{"compound": "perovskite GdO₃Rh", "method": "r2SCAN", "cell volume per atom [Å³/atom]": 11.7}
{"compound": "bismuth vanadate", "space_group": "P2₁3, No. 198", "method": "r2SCAN", "cell volume per atom [Å³/atom]": 14.3, "lab value": "BiVO4 (Pbcn): volume = 13.46 Å³/atom (diffraction)"}
{"compound": "AgMg₂₃O₄₈TcW₇", "space_group": "P1, No. 1", "method": "r2SCANh", "cell volume per atom [Å³/atom]": 10.2}
{"compound": "Ag₆O₈Re₂STe", "space_group": "P2₁, No. 4", "method": "r2SCAN", "cell volume per atom [Å³/atom]": 19.2}
{"compound": "Co₇Cu₂FeTe₂", "space_group": "P3̄m1, No. 164", "method": "r2SCAN", "cell volume per atom [Å³/atom]": 15.1}
{"compound": "N₈Re₂Zn₅", "space_group": "P4̄, No. 81", "method": "r2SCAN", "cell volume per atom [Å³/atom]": 12.8}
{"compound": "MgRh₂Zr", "space_group": "P6₃/mmc, No. 194", "method": "r2SCAN", "cell volume per atom [Å³/atom]": 17.1}
{"compound": "WGe", "space_group": "P213", "method": "r2SCAN", "cell volume per atom [Å³/atom]": 15.3}
{"compound": "Ba₂NiO₆Pt", "space_group": "P3̄m1, No. 164", "method": "r2SCAN+U", "cell volume per atom [Å³/atom]": 14.3}
{"compound": "Ge₄O₃₂RhSbSn₁₀", "space_group": "F222, No. 22", "method": "HSE06", "cell volume per atom [Å³/atom]": 11.2}
{"compound": "C₂HfNb", "space_group": "P4/nmm, No. 129", "method": "PBEsol", "cell volume per atom [Å³/atom]": 11.6}
{"compound": "Bi₂CaO₄", "space_group": "I4/mmm, No. 139", "method": "r2SCAN+rVV10", "cell volume per atom [Å³/atom]": 16.6}
{"compound": "BaGa₅Ru₂", "space_group": "C2/m, No. 12", "method": "r2SCAN", "cell volume per atom [Å³/atom]": 21.2}
{"compound": "Ba₂Hf₆N₉", "space_group": "P1̄, No. 2", "system": "spin polarization neglected", "method": "r2SCAN", "cell volume per atom [Å³/atom]": 14.8}
{"compound": "Bi2O3", "space_group": "P-421c", "method": "r2SCAN", "cell volume per atom [Å³/atom]": 17.4, "lab value": "volume = 16.91 Å³/atom (diffraction)"}
{"compound": "InPdRuZn", "space_group": "F4̄3m, No. 216", "method": "r2SCAN+rVV10", "cell volume per atom [Å³/atom]": 15.1}